Simulation summary

With PBE+D3(BJ), we obtain for TiMoS2Se2 (P-6m2) a lattice constant a of 3.294 Å and a lattice constant c of 12.05 Å.

Calculations on HfGeSi<sub>4</sub>N<sub>8</sub> (I-4, tetragonal) with DFT-PBE (remark: doubtful) yield a hole mass (harmonic mean over directions) of 2.126 m_e.

Calculations on the (11-20) surface of ordered In<sub>0.4</sub>Al<sub>0.6</sub>As (R3m, rhombohedral) (8.3 Å thin film) with DFT (LDA) (remark: doubtful: it includes the strain energy of another functional's geometry) yield a surface energy of 0.75 J/m².

Experiment gives Tl (P63/mmc) a work function of 3.84 eV (compiled value for the polycrystalline element). With DFT-PBE, we obtain for the (0001) surface of Tl (P63/mmc) (5.6 Å film) a work function of 3.71 eV.

Calculations on a neutral vacancy on the Mn sublattice (V<sub>Mn</sub>) in copper manganese antimonide CuMnSb (I-4m2, tetragonal) (supercell of 24 atoms) with DFT-PBEsol yield a mean outward shift of the defect site's first shell of neighbours of -0.033 Å and a largest shift of a host atom of 0.034 Å.

Calculations on the (001) surface of CaBi<sub>2</sub> intermetallic (Cmcm, orthorhombic) (6.8 Å thin film) with optB88-vdW yield a work function of 3.83 eV.

With HSEsol, we obtain for a neutral vacancy on the Cl sublattice (V<sub>Cl</sub>) in a sheet of cadmium chloride CdCl<sub>2</sub> (in-plane strain ε<sub>xx</sub> = ε<sub>yy</sub> = +0.8%, 36 atoms per cell) (remark: doubtful) an electron affinity of 4.43 eV.

With DFT-PBEsol, we obtain for KNaO3Te (P3) (remark: doubtful: the cell and its end members may not have kept one structure) an energy of mixing from K2TeO3 and Na2TeO3 in the P-3 structure of 16.78 meV/atom.

Experiment gives Nb2O5 (C2/c) a volume of 11.91 Å³/atom (diffraction). With SevenNet-0 (machine-learned potential), we obtain for the niobium oxide Nb<sub>2</sub>O<sub>5</sub> (Cmcm, orthorhombic) a volume of 15.0 Å³ per atom.

With DFT-HSE06, we obtain for neutral antisite Mg on the Zn sublattice (Mg<sub>Zn</sub>) (site 1 of 2) in magnesium cadmium zinc oxide Mg<sub>3</sub>CdZn<sub>2</sub>O<sub>6</sub> (P3m1, trigonal) (supercell of 36 atoms) a calculated widest gap near the Fermi level of 2.330 eV and a calculated gap between filled and empty levels of 2.330 eV.

With DFT-PBEsol, we obtain for the (0001) surface of AgMg<sub>3</sub> intermetallic (P6<sub>3</sub>/mmc, hexagonal) (12.2 Å thin film) a surface energy of 0.80 J/m².

Calculations on MgGeBr6 (R3) with PBEsol+D3(BJ) (remark: doubtful) yield a hole mass (harmonic mean over directions) of 1.438 m_e.

Calculations on Co<sub>3</sub>NiPtCu<sub>3</sub>Al<sub>8</sub> (Pmm2, orthorhombic) with MACE-MPA-0 (machine-learned potential) yield an energy of formation of -0.51 eV per atom.

Calculations on the (11-20) surface of In<sub>2</sub>NAs (P3m1, trigonal) (5.8 Å thin film) with DFT-PBEsol yield a surface energy of 0.48 J/m².

Measurements on undoped GaS (P63/mmc) find a band gap of 2.5 eV. With PBE+D3, we obtain for Sn substituting for Ga in β-GaS (P63/mmc) (under +1% of biaxial strain in the (0001) plane, 1 in 16) (remark: doubtful) a calculated widest gap near the Fermi level of 0.801 eV.

Calculations on the (110) surface of indium gallium phosphide InGa<sub>2</sub>P<sub>3</sub> (Cmc2<sub>1</sub>, orthorhombic) (7.8 Å thin film) with HSE06@PBE yield a calculated band gap of 2.45 eV.

With DFT-r2SCAN, we obtain for ordered Si<sub>0.75</sub>Ge<sub>0.25</sub> (P3m1, trigonal) an energy of mixing from Si and Ge in the P63/mmc structure of 7.924 meV/atom.

Calculations on the (110) surface of SnSSe (Imma) (5.3 Å film) with PET-MAD-S 1.6 (machine-learned potential) yield a surface energy of 0.33 J/m².

Calculations on a neutral vacancy on the Ru sublattice (V<sub>Ru</sub>) in L21 NbRu<sub>2</sub>Al (supercell of 32 atoms) with SCAN yield a density of states within about 0.4 eV of the Fermi level of 0.287 states/eV per atom.

With PBE+D3(BJ), we obtain for BiSbSeTe<sub>2</sub> (R3m, rhombohedral) a lowest optical phonon at the zone centre (negative if imaginary) of 47.72 cm⁻¹.

With DFT-PBEsol, we obtain for the (010) surface of MgIn<sub>2</sub> intermetallic (C2/m, monoclinic) (6.5 Å thin film) a mean distance to the nearest neighbour of 3.156 Å, a distance between the film's outermost nuclei of 4.489 Å and a shortest distance between two atoms of 3.099 Å.

Calculations on the lanthanum titanium aluminum oxide La<sub>3</sub>TiAl<sub>2</sub>O<sub>9</sub> (P-3m1, trigonal) with DFT-PBEsol (remark: doubtful) yield a density of states within about 0.4 eV of the Fermi level of 0.240 states/eV per atom and a spin polarisation near the Fermi level of 70.28 %.

With DFT-PBEsol, we obtain for the (100) surface of AgCu<sub>2</sub>AuSn<sub>2</sub> intermetallic (I4mm, tetragonal) (4.1 Å thin film) a mean distance to the nearest neighbour of 2.566 Å, a distance between the film's outermost nuclei of 3.960 Å and a shortest distance between two atoms of 2.486 Å.

With PET-OMat-S (machine-learned potential), we obtain for the indium gallium sulfide InGaS<sub>3</sub> (R3c, rhombohedral) a transverse speed of sound in a polycrystal of 1.991 km/s and an elastic Debye temperature of 243.2 K.

Measurements on Ni3Sn (Fm-3m) find a volume of 13.37 Å³/atom (diffraction). Calculations on Ni3Sn (Pmmn) with PET-OMAD-S (machine-learned potential) yield a volume of 12.4 Å³ per atom.

With LDA+U, we obtain for the magnesium cadmium zinc oxide Mg<sub>2</sub>CdZnO<sub>4</sub> (R3m, rhombohedral) a mean electron mass of 0.24 electron masses.

With r2SCAN+rVV10, we obtain for the potassium lead phosphide K<sub>2</sub>PbP<sub>3</sub> (R-3m, rhombohedral) (remark: doubtful: it includes the strain energy of another functional's geometry) an energy of mixing from KPb2 and KP2 in the Fd-3m structure of -31.09 meV/atom.

With DFT-PBE, we obtain for Sr<sub>5</sub>SbP<sub>2</sub>O<sub>12</sub> (P2/m, monoclinic) a density of 5.279 g/cm³, a mean distance to the nearest neighbour of 1.972 Å, a lattice constant a of 5.695 Å, a lattice constant b of 5.610 Å, a lattice constant c of 8.014 Å and a β of the conventional cell of 91.16 °.

With HSE06@PBE, we obtain for the (10-10) surface of wurtzite AlP (16.7 Å thin film) an electron affinity of 3.60 eV.

As measured, MgTiO3 (R-3) has a volume of 10.25 Å³/atom (diffraction). With DFT-r2SCAN, we obtain for ilmenite-type MgTiO<sub>3</sub> a volume of 10.2 Å³ per atom.

Calculations on the (11-20) surface of NiTeSe (P3m1, trigonal) (3.7 Å thin film) with DFT-PBE yield an electron affinity of 4.25 eV.

With DFT-PBE, we obtain for Al replacing Si (Al<sub>Si</sub>) (site 3 of 11) in GeSi<sub>11</sub> (P3m1, trigonal) (substitution level 1/44) (remark: doubtful) a net spin moment of the cell of 0.070 μB and a largest spin moment on one atom of 0.004 μB.